Computed values

DFT-LDA predicts that In4AlP4As (space group Imm2) (+3% biaxial strain in the (010) plane, other dimensions held) has a calculated band-gap energy of 0.19 eV.
GGA-PBEsol predicts that orthorhombic CdVAlO4 (space group Imma, orthorhombic) has a calculated band-gap energy of 0.00 eV.
HSE predicts that orthorhombic InGa4Sb3Te3 (space group Pmm2, orthorhombic) has a calculated band-gap energy of 0.80 eV.
DFT-LDA gives trigonal CoPdCu2In (space group P3m1, trigonal) (in the CoPdAu2In lattice) a calculated band-gap energy of 0.00 eV.
As measured, BiPO4 (P21/c) has a band gap of 3.92 eV (powder, diffuse reflectance). HSE gives orthorhombic bismuth orthophosphate (BiPO4) (space group Cmcm, orthorhombic) a calculated band-gap energy of 5.22 eV.
HSE predicts that orthorhombic YGa3N4 (space group Pmm2, orthorhombic) has a calculated band-gap energy of 2.57 eV.
TPSSh gives Cs3K2AgSb2 (space group R-3m) (-4.5% biaxial strain in the (0001) plane, other dimensions held) a calculated band-gap energy of 1.88 eV.
r²SCAN gives orthorhombic Ir3Ru (space group Imm2, orthorhombic) a calculated band-gap energy of 0.00 eV.